Simulation summary

Q: What does DFT-LDA give for FeWCoNi (Cmme)?
A: The average DOS within approximately ±0.4 eV of the Fermi level is 1.001 states/eV per atom, the spin polarisation of the electronic states near the Fermi level is -15.06 % and the maximum local spin moment is 1.303 Bohr magnetons.

Q: What does DFT (PBE) give for PbCdTe2 (R-3m) (remark: doubtful: the average over energy may be far from the value at the Fermi level itself, and can even change the other way)?
A: The average DOS within approximately ±0.4 eV of the Fermi level is 0.146 states/eV per atom.

Task: estimate the HSE06@PBE result for a nanosheet of MoSTe (R3m) (layer count 1).
Answer: computed band gap 1.6 eV

Q: What does PBE+D3(BJ) give for Bi5SbTe9 (Cm)?
A: The cell length a is 7.564 angstrom, the cell length b is 13.10 angstrom, the c is 10.40 angstrom, the crystal density is 7.686 g/cm^3, the mean nearest-neighbour distance is 3.073 angstrom and the cell angle beta (conventional cell) is 104.0 °.

Task: estimate the WC result for the neutral O vacancy (V_O) (site 2 of 4) in ZrTi3O8 (P2/m) (48-atom supercell).
Answer: net magnetic moment of the simulation cell (spin only) 2 Bohr magnetons and maximum local spin moment 0.290 Bohr magnetons

Q: What does DFT-LDA give for a sheet of α-PbO (P4/nmm) (3 layers)?
A: The valence band maximum below the vacuum level is 4.3 eV.

Q: What does r2SCAN meta-GGA give for neutral Ta on the Zr site (Ta_Zr) in TaZrS4 (P2/m) (24-atom cell, μ_i = μ_i(pure element)) (remark: doubtful: it includes the strain energy of another functional's geometry)?
A: The formation enthalpy is 1.8 eV.

Task: estimate the r2SCAN meta-GGA result for a nanosheet of SnGeSb4Te4Se4 (remark: doubtful: it includes the strain energy of another functional's geometry).
Answer: ΔE_f -0.2 eV atom⁻¹

Q: What does DFT (PBEsol) give for Sb substituting for Te (next to 1 Nb and 2 W) in a sheet of NbWTe4 (under +3% of biaxial strain in its plane, 1 in 24)?
A: The vacuum work function is 5.1 eV.

Q: What does HSE06 hybrid DFT give for the (001) surface of KSbO2 (C2/c) (4.6 Å film)?
A: The computed lowest direct band-gap energy E_dir is 3.334 eV.

In experiments on GeO2 (P42/mnm), the band gap is 4.68 eV (rutile).
Q: What does HSE06@PBE give for rutile GeO2?
A: The computed max. energy gap near E_F is 3.426 eV and the computed occupied-unoccupied gap is 3.426 eV.

Q: What does DFT (PBEsol) give for the (110) surface plane of TaTiRu2 (P4/mmm) (4.4 Å thin film)?
A: The average DOS within approximately ±0.2 eV of the Fermi level is 0.793 states/eV per atom.

Q: What does HSEsol give for the neutral Ca vacancy (V_Ca) in CaSO4 (Pmn2_1) (24-atom supercell)?
A: The computed max. energy gap near E_F is 6.665 eV, the computed occupied-unoccupied gap is 0.000 eV, the net magnetic moment of the simulation cell (spin only) is 2 Bohr magnetons and the maximum local spin moment is 0.360 Bohr magnetons.

In experiments on MoN (P63mc), a = 5.737, c = 5.619 Å (powder, neutron diffraction).
Task: estimate the DFT (PBEsol) result for δ-MoN (P6_3mc).
Answer: cell length a 5.680 angstrom and c 5.615 angstrom

Q: What does DFT (PBEsol) give for the (11-20) surface plane of FePd (R-3m) (5.3 Å thin film)?
A: The vacuum work function is 4.5 eV.

Task: estimate the DFT (PBEsol) result for Si2GeO6 (C2).
Answer: average distance d_avg from Si to the 4 nearest atoms 1.628 angstrom

Task: estimate the r2SCAN meta-GGA result for the neutral Ni vacancy (V_Ni) in niccolite (NiAs) (32-atom supercell, Ni-rich conditions).
Answer: formation enthalpy 0.8 eV

Task: estimate the r2SCAN meta-GGA result for the (100) surface plane of MnGaGe (P4/nmm) (5.9 Å thin film).
Answer: vacuum work function 4.5 eV

Task: estimate the DFT (PBEsol) result for Nb2InC MAX phase.
Answer: average DOS within approximately ±0.4 eV of the Fermi level 0.435 states/eV per atom

Q: What does rev-vdW-DF2 give for a sheet of 2H-MoTe2 (P63/mmc) (4 layers)?
A: The mean nearest-neighbour distance is 2.732 angstrom, the height difference Δz between the highest and lowest atoms is 24.86 angstrom and the mean layer spacing is 7.078 angstrom.

In the lab, SnS2 (P-3m1) shows an ionisation energy of 6.44 eV (single crystal, 300 K, slight surface contamination, possible band bending, XPS).
Q: What does PBE+D3(BJ) give for a nanosheet of 4H-SnS2 (2 layers thick)?
A: The valence band maximum below the vacuum level is 6.7 eV.

Q: What does r2SCAN meta-GGA give for TaW2Mo2 (C2/m)?
A: The average DOS within approximately ±0.2 eV of the Fermi level is 0.410 states/eV per atom.

Task: estimate the DFT-LDA result for Zn substituting for In in GaInO3 (R32) (1 in 8).
Answer: net magnetic moment of the simulation cell (spin only) 0.989 Bohr magnetons and maximum local spin moment 0.095 Bohr magnetons

Q: What does r2SCAN meta-GGA give for P incorporated on the Si sublattice (P_Si) (site 2 of 4) in SnSi7 (P-4m2) (substituted fraction x = 1/28)?
A: The cell length a is 3.951 angstrom, the c is 11.04 angstrom, the ⟨d_NN⟩ (dopant site, 4-fold coordination) is 2.348 angstrom and the volumetric strain based on volume per atom is -0.732 %.

Task: estimate the PBEsol+D3(BJ) result for Mg3CdHg2Zn2Te8 (C2).
Answer: ΔE_f -0.3 eV atom⁻¹

Task: estimate the PET-MAD-S 1.6 (machine-learned potential) result for TiSiC2 (R3m).
Answer: shear modulus (VRH average) 98.15 GPa, E_VRH 249.4 GPa, elastic stiffness constant C11 360.6 GPa, elastic stiffness constant C12 94.20 GPa, elastic stiffness constant C13 91.19 GPa and elastic stiffness constant C33 357.1 GPa

Q: What does PET-MAD-S 1.6 (machine-learned potential) give for the (100) surface plane of Cs2S3 (Cmc2_1) (3.9 Å thin film)?
A: The specific surface energy is 0.2 J/m^2.

Task: estimate the HSE06 hybrid DFT result for the (110) surface plane of HfSiTe4 (Cmc2_1) (7.6 Å thin film).
Answer: computed band gap 0.9 eV

Q: What does r2SCAN meta-GGA give for Hg2InGa3Se8 (C2)?
A: The crystal density is 5.929 g/cm^3, the mean nearest-neighbour distance is 2.472 angstrom, the cell length a is 8.315 angstrom, the cell length b is 10.98 angstrom, the c is 8.328 angstrom and the cell angle beta (conventional cell) is 90.02 °.

Q: What does r2SCAN meta-GGA give for the neutral N vacancy (V_N) (site 2 of 4) in α-Ge3N4 (28-atom supercell)?
A: The net magnetic moment of the simulation cell (spin only) is 0.999 Bohr magnetons and the maximum local spin moment is 0.137 Bohr magnetons.

Task: estimate the DFT (PBEsol) result for the (11-20) surface of LiAgCl2 (R-3m) (5.6 Å film).
Answer: specific surface energy 0.3 J/m^2

As measured, NaH2AlCO5 (Imma) has a = 5.585, b = 6.759, c = 10.425 Å (diffraction, on the paper's own axes).
Task: estimate the DFT (PBEsol) result for NaH2AlCO5 (Imma).
Answer: cell length a 5.598 angstrom, cell length b 6.755 angstrom and c 10.28 angstrom